Computed values

At the WC level, Zr2N2O [P2_1/m, #11] (initial space group P21/m) (remark: doubtful: it includes the strain energy of another functional's geometry) shows an enthalpy of formation of -2.37 eV atom⁻¹. According to PBE, NiFe4 [C2/m, #12] has an enthalpy of formation of 0.07 eV atom⁻¹. At the PBE+U level, Ni2SmBaO5 [P4/mmm, #123] shows an enthalpy of formation of -2.30 eV atom⁻¹. According to SCAN, hexagonal HfB2 has an enthalpy of formation of -1.05 eV atom⁻¹. When it is measured, the formation enthalpy is -319.6 kJ/mol (298 K, vapour pressure). At the PET-MAD-S 1.6 (machine-learned potential) level, galena (PbS) [Fm-3m, #225] shows an enthalpy of formation of -0.71 eV atom⁻¹. As measured, PbS (Fm-3m) has a formation enthalpy of -100 kJ/mol (298 K). At the SevenNet-l3i5 (machine-learned potential) level, B2 AlCo [Pm-3m, #221] shows an enthalpy of formation of -0.65 eV atom⁻¹. As measured, it has a formation enthalpy of -26.4 kcal/mol (CsCl type). According to r2SCAN, TaPb2ScO6 [Pmm2, #25] (remark: doubtful: it includes the strain energy of another functional's geometry) has an enthalpy of formation of -2.60 eV atom⁻¹. According to MACE-MPA-0 (machine-learned potential), ordered ScTa0.5Nb0.5O4 [P1, #1] has an enthalpy of formation of -3.24 eV atom⁻¹.